Calculated properties

1. langasite-type Ba$_{3}$Fe$_{3}$SbSi$_{2}$O$_{14}$: r²SCAN theoretical density 4.89 g/cm³, formation energy ΔE$_{cp}$ relative to the most competing phases -9 meV atom⁻¹, atomisation energy per atom 5.64 eV per atom
2. Mo3Ir in Pm-3n, (111) surface: r²SCAN surface energy per unit area 3.05 J/m²
3. Zr$_{3}$Be$_{2}$B$_{4}$ in P$\bar{6}$2m, no. 189: r²SCAN compression modulus 195 GPa
4. Rh$_{2}$CoAl in Fm$\bar{3}$m, no. 225, (211) surface: r²SCAN work function 4.56 eV
5. AgMg$_{2}$GaSe$_{4}$ in I$\bar{4}$2m, no. 121: r²SCAN+rVV10 lattice thermal conductivity along the most conductive direction at room temperature (BTE, r2SCAN) 2.44 W/(m·K)
6. ZnMnO$_{3}$ in R$\bar{3}$, no. 148: r²SCAN theoretical density 5.75 g/cm³, formation energy ΔE$_{cp}$ relative to the most competing phases 8 meV atom⁻¹, atomisation energy per atom 4.53 eV per atom
7. Ti$_{5}$Sn$_{3}$ in P6$_{3}$/mcm, no. 193: r²SCAN+rVV10 width of the photon-energy range with indefinite permittivity 0.00 eV, C* 10, CIE 1976 lightness (L*) 76, red–green coordinate a* 0.00, b* 10, smallest principal plasma frequency ħω_p 1.76 eV
8. Cu2TiAl in Fm-3m, (331) surface: r²SCAN work function 4.09 eV
9. Zr3TiO8 in P-43m: r²SCAN heat of formation -3.62 eV per atom
10. LaRu$_{2}$C$_{2}$ in I4/mmm, no. 139: r²SCAN magnetization M 0.00 μB/atom
11. TlGdMo2O8 in Pbcn: HSE06, on the structure from r²SCAN+U ion-clamped dielectric constant 3.66
12. Gd$_{2}$OSe$_{2}$ in Pnma, no. 62: r²SCAN heat of formation -2.74 eV per atom
13. Mn$_{2}$Rh in Cmcm, no. 63, (001) surface: r²SCAN surface energy per unit area 1.97 J/m²
14. Sc$_{6}$Zr$_{2}$O in P$\bar{3}$m1, no. 164, (10$\bar{1}$0) surface: r²SCAN surface energy per unit area 1.38 J/m²
15. CaNi$_{2}$F$_{6}$ in P$\bar{3}$1m, no. 162: r²SCAN+U heat of formation -2.94 eV per atom
16. LaInO in P4/nmm, no. 129, temperature: 300: r²SCAN (remark: without scattering by electrons; metallic, and in good metals electrons carry most of the heat; the lattice part leaves out scattering by electrons, so may be too high) κ$_{lat}$ along the highest-conductivity axis (T = 300 K, r²SCAN) 2.82 W/(m·K), isotope-pure κ$_{ph}$ at room temperature, averaged over directions (BTE, r2SCAN) 2.18 W/(m·K), κ$_{L}$ along a at room temperature (BTE, r2SCAN) 2.82 W/(m·K), component of the lattice thermal conductivity tensor along b at room temperature (DFT-r2SCAN, BTE) 2.82 W/(m·K), c-axis lattice thermal conductivity at room temperature from the Boltzmann transport equation with r2SCAN 0.88 W/(m·K)
17. BiAlTeO$_{6}$ in P$\bar{3}$1c, no. 163, temperature: 300: r²SCAN lattice thermal conductivity along the most conductive direction at room temperature (BTE, r2SCAN) 7.25 W/(m·K), isotope-pure κ$_{ph}$ at room temperature, averaged over directions (BTE, r2SCAN) 6.58 W/(m·K), r2SCAN BTE 4ph share of heat-carrying phonon scattering at room temperature 6.9 %, phonon mean free path at 50% cumulative lattice thermal conductivity at room temperature (BTE, r2SCAN) 23.3 nm, κ$_{L}$ along a at room temperature (BTE, r2SCAN) 7.25 W/(m·K), component of the lattice thermal conductivity tensor along b at room temperature (DFT-r2SCAN, BTE) 7.25 W/(m·K)
18. ScRu$_{3}$Al$_{2}$ in P$\bar{3}$m1, no. 164: r²SCAN mean atomic volume 14.3 Å^3/atom
19. Nd2Ti2O7 in Fd-3m: r²SCAN heat of formation -3.55 eV per atom
20. Mg$_{2}$NbN$_{3}$ in P2$_{1}$/c, no. 14: r²SCAN heat of formation -1.23 eV per atom
21. Sc2In2Se in R-3m: r²SCAN, from the optical spectrum Drude plasma frequency 4.34 eV
22. PbSiO$_{4}$ in I$\bar{4}$, no. 82: DD-r²SCANH with spin-orbit coupling calculated E$_{gap}$ 5.06 eV
23. AgGaSeS in Cc, no. 9, (20$\bar{1}$) surface: r²SCAN surface energy per unit area 0.40 J/m²
24. LiGdCuTe$_{4}$ in Pmm2, no. 25: r²SCAN mean atomic volume 28.2 Å^3/atom
25. hafnium dioxide in Pbcn, no. 60: HSE06 calculated smallest valence-to-conduction band separation at the same k-point 6.50 eV, calculated band gap including spin-orbit coupling 6.47 eV; vs measured: HfO2 (monoclinic, P21/c): smallest direct gap = 5.61 eV (powder, 300 K, diffuse reflectance), band gap = 5.7 eV
26. MgRhBi in Cmcm, no. 63: Meep, on r²SCAN+rVV10 wire-grid polarizer extinction ratio at 248 nm 28.0 dB, wire-grid transmission for the passed polarisation at 248 nm 49 %
27. gallium(III) arsenide in I4/mmm, no. 139: r²SCAN magnetization M 0.00 μB/atom
28. Sr4BiO7 in P21: r²SCAN (remark: the magnetic order is undecided) magnetization M 0.08 μB/atom
29. CuAs$_{2}$O$_{6}$ in C2/m, no. 12: r²SCAN magnetization M 0.00 μB/atom
30. Sr$_{4}$CoSbO$_{8}$ in Cmmm, no. 65: r²SCAN+U+rVV10 magnetization M 0.00 μB/atom
31. ZnAlSbTe in R3m, no. 160: Boltzmann equation in r²SCAN relative coherence contribution to the lattice thermal conductivity at room temperature (BTE, r2SCAN) 0.26 %, lattice thermal conductivity anisotropy ratio κ$_{max}$/κ$_{min}$ at room temperature (BTE, r2SCAN) 1.12, worst-direction phonon thermal conductivity k$_{ph}$ at room temperature (Boltzmann transport, r2SCAN) 14.38 W/(m·K), mean phonon Γ/ω at room temperature (r2SCAN BTE) 0.66 %, average κ$_{L}$ (r2SCAN, 300 K) 15.5 W/(m·K)
32. Y$_{3}$IrO$_{6}$ in R$\bar{3}$, no. 148: r²SCAN lattice thermal conductivity along the most conductive direction at room temperature (BTE, r2SCAN) 9.50 W/(m·K)